Calculated properties

CsGaTe2 (C2/c), -1% biaxial strain in the (010) plane by DFT (PBEsol) → volume 38 A^3/atom; vs expt.: unstrained CsGaTe2 (C2/c): volume = 38.40 Å³/atom (diffraction)
BaMnAsBi (I-4m2, No. 119), at the lattice parameters of BaMnSbBi by PBE+U → maximum local spin moment 4.417 μ_B
TiAsCl (P3m1), +1% biaxial strain in the (0001) plane, other dimensions held by PET-OMAD-S+D3(BJ) (machine-learned potential) → E_strained − E_unstrained 0.803 meV per atom, direction-averaged in-plane stress σip (positive for tension) 0.716 GPa
Nd2Se3 (P-3m1, No. 164) by SevenNet-0 (machine-learned potential) → stiffness matrix element C44 32.77 GPa, Poisson's ratio (Voigt–Reuss–Hill average) 0.378, longitudinal wave speed cL in a polycrystal 3.317 km s⁻¹, isotropic aggregate VS 1.467 km s⁻¹, Debye temperature from elastic constants 160.7 K